With HSE, we obtain for Mo substituting for vanadium (next to 8 V) in intermetallic V7Co (Im-3m) (substituted fraction x = 1/28) (remark: doubtful: it includes the strain energy of another functional's geometry) an energy of substitution of -0.28 eV. Calculations on Co substituting for Pd in RhPdGa (I4mm) (1 in 9) with r²SCAN yield a lattice parameter a of 2.923 Å, a lattice parameter c of 9.857 Å, a mean dopant–neighbour distance over the 13 closest atoms of 2.787 Å and a volumetric strain based on volume per atom of -0.632 %. With r²SCAN, we obtain for a neutral Ta vacancy defect in intermetallic TaPd (P4/mmm) (32-atom cell, Ta-rich growth conditions) a defect formation energy of 2.09 eV. With GGA-PBEsol, we obtain for the (110) surface of CuAsO4 (I41md) (6.7 Å film) a surface energy per unit area of 0.48 J/m². Calculations on ThNAt (P4/nmm) with PET-MAD-S 1.6+D3(BJ) (machine-learned potential) yield a Hill shear modulus of 25.92 GPa, a Hill-averaged Young's modulus of 62.28 GPa, an elastic tensor component C11 of 125.8 GPa, an elastic tensor component C12 of 23.17 GPa, an elastic tensor component C13 of 12.49 GPa and an elastic tensor component C33 of 32.01 GPa. Calculations on the (11-20) facet of intermetallic CoCu6Al (R-3m) (8.0 Å thick layer) with GGA-PBEsol yield a total magnetic moment per atom of 0.20 Bohr magnetons per atom. Calculations on the (11-20) facet of cesium mercury bismuth fluoride (CsHgBiF6) (P312) (6.2 Å thick layer) with DFT-LDA yield an ionization potential of 7.14 eV. With r²SCAN+SOC, we obtain for a neutral H interstitial in WTiSn2S8 (C2/m) (24-atom cell, from the pure elements) (remark: doubtful: it includes the strain energy of another functional's geometry) a defect formation energy of 2.58 eV. Calculations on intermetallic CaYIr2Ga (Imm2) with DFT-LDA yield an average DOS within approximately ±0.2 eV of the Fermi level of 0.540 states/eV per atom. With BEEF-vdW, we obtain for rhombohedral perovskite LaCuO3 an optical reflectance for 589 nm light of 44.03 %, a refractive index at 589 nm of 1.313, an extinction coefficient at 589 nm of 2.009, a refractive index at 193 nm of 2.352 and an extinction coefficient at 193 nm of 0.404. With HSE, we obtain for a slab model of the (100) surface of barium palladium antimonide (BaPd2Sb2) (thickness t ≈ 7 Å) a computed electronic band gap of 0.00 eV. With optB88-vdW, we obtain for O substituting for N in V4CP2N (P-3m1) (substituted fraction x = 1/4) (remark: doubtful: it includes the strain energy of another functional's geometry) an energy of substitution of -0.81 eV. Calculations on the (11-20) facet of intermetallic La6Co2Pd (P-31m) (3.5 Å thick layer) with r²SCAN (remark: doubtful) yield an average DOS within approximately ±0.2 eV of the Fermi level of 1.202 states/eV per atom. With GGA-PBEsol, we obtain for the (110) facet of intermetallic TaFe4Al3 (P4/mmm) (10.3 Å thick layer) a total magnetic moment per atom of 0.37 Bohr magnetons per atom. Calculations on the (10-10) facet of intermetallic LaY2In6 (P6/mmm) (22.1 Å thick layer) with r²SCAN (remark: doubtful) yield an average DOS within approximately ±0.2 eV of the Fermi level of 0.463 states/eV per atom. With r²SCAN, we obtain for a neutral B vacancy defect in zirconium cobalt boride (Zr2Co6B) (Fm-3m) (36-atom supercell) an average DOS within approximately ±0.4 eV of the Fermi level of 0.577 states/eV per atom, a DOS spin polarization near E_F of -73.70 %, a cell spin magnetic moment of 13.88 μ_B and a maximum local spin moment of 1.010 μ_B. With GGA-PBEsol, we obtain for magnesium cobalt phosphide (MgCo2P2) (Fmmm) a lattice parameter a of 5.274 Å, a b-axis length of 5.278 Å, a lattice parameter c of 8.959 Å, a density of 5.436 g cm⁻³, an average nearest-neighbor distance ⟨d_NN⟩ of 2.322 Å and a mean interatomic distance between phosphorus and its 5 nearest neighbouring atoms of 2.189 Å. With SevenNet-0 (machine-learned potential), we obtain for a neutral Pt vacancy defect in intermetallic Mg8Pt2Bi3 (Cmmm) (26-atom supercell, elemental reference states) a defect formation energy of 2.98 eV. Calculations on the (110) facet of intermetallic YSc4 (I4/mmm) (4.7 Å thick layer) with GGA-PBEsol yield an average DOS within approximately ±0.2 eV of the Fermi level of 3.180 states/eV per atom. With HSE, we obtain for strontium calcium zirconium oxide (Sr3CaZr4O12) (Pm) a computed electronic band gap of 5.39 eV. With r²SCAN, we obtain for the (001) facet of lead tin selenide (Pb5Sn2Se7) (C2/m) (9.5 Å thick layer) an ionization potential of 4.67 eV. Calculations on the (010) facet of intermetallic Y2PtGa2 (C2/m) (4.3 Å thick layer) with HSE yield a computed electronic band gap of 0.00 eV. Calculations on the (11-20) facet of intermetallic Sc4Au3In (R-3m) (9.6 Å thick layer) with HSE yield an average DOS within approximately ±0.2 eV of the Fermi level of 0.441 states/eV per atom. Calculations on a neutral Y vacancy defect in yttrium zirconium nitride (Y4ZrN5) (I4/m) (30-atom supercell) with optB88-vdW yield an average DOS within approximately ±0.4 eV of the Fermi level of 0.048 states/eV per atom. With GGA-PBEsol, we obtain for the (100) facet of yttrium manganese germanide (YMn2Ge2) (I4/mmm) (3.9 Å thick layer) an average DOS within approximately ±0.2 eV of the Fermi level of 0.735 states/eV per atom, a DOS spin polarization near E_F of -36.55 % and a maximum local spin moment of 2.828 μ_B. Calculations on Pb substituting for Bi (8-fold site) in intermetallic MgLa3Bi5 (P63/mcm) (substituted fraction x = 1/20) with DFT-LDA yield an average DOS within approximately ±0.4 eV of the Fermi level of 0.566 states/eV per atom. Calculations on the (110) surface of Al2CO (I-42d) (9.4 Å film) with GGA-PBEsol yield an electron affinity (EA) of 3.91 eV. With GGA-PBEsol, we obtain for a neutral Au-on-In antisite (site 2 of 2) in Pd15AuIn4 (P4/mmm) (40-atom cell, from the pure elements) a defect formation energy of 1.65 eV. With HSE, we obtain for the (10-10) facet of mercury niobium fluoride (Hg2NbF6) (P-31m) (17.3 Å thick layer) an average DOS within approximately ±0.2 eV of the Fermi level of 0.084 states/eV per atom. With GGA-PBEsol, we obtain for Bi substituting for Hg in MgHg2SSe2 (Cmc21) (substituted fraction x = 1/12) (remark: doubtful: it relaxed to a cell whose proportions differ from the given one's by over 8%) an energy of substitution of 0.83 eV. With r²SCAN, we obtain for a neutral C vacancy defect (next to 3 Ta and 2 Ti) in Ta3TiC3Si (Cm) (24-atom supercell, elemental reference states) (remark: doubtful: this method may have relaxed the cell to another structure than the given one) a defect formation energy of 1.96 eV. In the lab, NaHF2 (R-3m) shows a volume of 11.98 Å³/atom (diffraction). With GGA-PBEsol, we obtain for NaHF2 (Pnnm) an atomic volume of 11.2 Å³/atom.